Simulation summary

| Compound | Symmetry | Case | Theory | Volume [Å³ per atom] | experiment |
|---|---|---|---|---|---|
| triclinic TiEuPrO4 | P-1 | - | r2SCAN+U | 14.1 | - |
| W2CuSn | P3 | - | r2SCAN | 19.0 | - |
| tetragonal MnGe2O6 | P42/mnm | - | r2SCAN | 9.3 | - |
| β′-As2Te3 | P21/m | - | r2SCAN+D4 | 28.9 | As2Te3 (C2/m): volume = 28.45 Å³/atom (diffraction) |
| cubic WC | Fm-3m | - | r2SCAN | 10.4 | WC (P-6m2): volume = 10.32 Å³/atom (diffraction) |
| orthorhombic Ti5As2 | Pnma | - | r2SCAN+rVV10 | 16.1 | - |
| BaCaSi | P-62m | - | r2SCAN | 33.2 | - |
| triclinic BiAg2GeO5 | P-1 | - | r2SCAN+rVV10 | 15.0 | - |
| YRhZnSi | Pnma | no spin | r2SCAN | 17.2 | - |
| hexagonal Co3TiB2 | P6/mmm | - | r2SCAN | 9.6 | - |
| orthorhombic BiCrMg2 | Pmma | - | r2SCAN+rVV10 | 21.7 | - |
| trigonal GaCuSrN2 | P3m1 | - | r2SCAN | 13.3 | - |
| Y2AgIn2 | C2/m | - | r2SCAN | 25.5 | - |
| monoclinic Hf2TeO6 | P21/c | - | r2SCAN+rVV10 | 12.7 | - |
| orthorhombic Nb8Ru2Ba6LiO30 | Amm2 | - | r2SCAN | 13.5 | - |
| orthorhombic Cu4O | Pmma | - | r2SCAN | 11.7 | - |
| orthorhombic Ni3CuO6 | Cmmm | - | r2SCAN | 9.1 | - |
| orthorhombic Fe2W4Ge | Cmmm | - | r2SCAN | 14.1 | - |
| Rb2NiSe3 | I4/mmm | - | r2SCAN | 33.6 | - |
| tetragonal AlPO4 | I41 | - | r2SCAN | 13.6 | AlPO4 (P3121): volume = 12.89 Å³/atom (diffraction) |
| Fe9Sn | C2/m | - | r2SCAN | 12.5 | - |
| tetragonal Pb4Pd4CoZr4 | P-42m | - | r2SCAN | 20.8 | - |
| tetragonal Cu3VP2 | P42/mcm | - | r2SCAN+rVV10 | 13.7 | - |
| tetragonal Ga2BeTe2 | I41/amd | - | r2SCAN+rVV10 | 26.0 | - |